First-principles data

Q: What does r2SCAN+rVV10 give for NaGe5 (P-421m, no. 113)?
A: The theoretical E_g is 0.00 eV.

Q: What does TPSS give for Ge3As4 (P63/m, no. 176)?
A: The theoretical E_g is 0.00 eV.

Q: What does HSE06 give for Mo2SeTe3 (P3m1, no. 156) (-3% uniaxial deformation along [0001])?
A: The theoretical E_g is 0.79 eV.

Q: What does HSE06 give for FeScLa2O6 (P4/mmm, no. 123)?
A: The theoretical E_g is 0.00 eV.

Q: What does HSE06@PBE give for zinc-blende ZnS (F-43m)?
A: The theoretical E_g is 3.34 eV.
When it is measured, the band gap is 3.68 eV (cubic, 298 K).

Task: estimate the HSE06@PBE result for SnSrLi2S4 (I-42m, no. 121) (at 1 GPa).
Answer: theoretical E_g 3.57 eV
In the lab, SnSrLi2S4 (tetragonal, I-42m) at ambient pressure shows a band gap of 3.1 eV.

Q: What does RPBE give for aluminium oxide (Al2O3) (R-3, no. 148) (under +3% shear between [1-100] and [0001])?
A: The theoretical E_g is 5.49 eV.
Measurements on unstrained Al2O3 (α, R-3c) find a band gap of 8.8 eV (300 K).

Q: What does PBEsol give for Rh2CuO4 (Fd-3m, no. 227) (biaxially strained by +1% in the (001) plane)?
A: The theoretical E_g is 0.00 eV.

Q: What does HSEsol give for SiO2 (P213)?
A: The theoretical E_g is 7.61 eV.
Experimentally, SiO2 (quartz, P3121) has a band gap of 9.0 eV (approximate).

Task: estimate the GLLB-SC result for zinc-blende hafnium monocarbide (F-43m, no. 216) (+1.5% uniaxial deformation along [001]).
Answer: theoretical E_g 1.10 eV

Task: estimate the PBE+D3(BJ) result for MoWS2Se2 (Pm, no. 6) (biaxially strained by -1.5% in the (001) plane).
Answer: theoretical E_g 0.80 eV
As measured, MoWS2Se2 (alloy, P63/mmc) has an optical gap of 1.74 eV (nanostructure, UV-Vis absorbance).

Q: What does LDA give for In5GaN6 (P31m) (+1% uniaxial strain along [1-100]) (remark: doubtful: the gap is so narrow that the bands may be crossed or inverted)?
A: The theoretical E_g is 0.06 eV.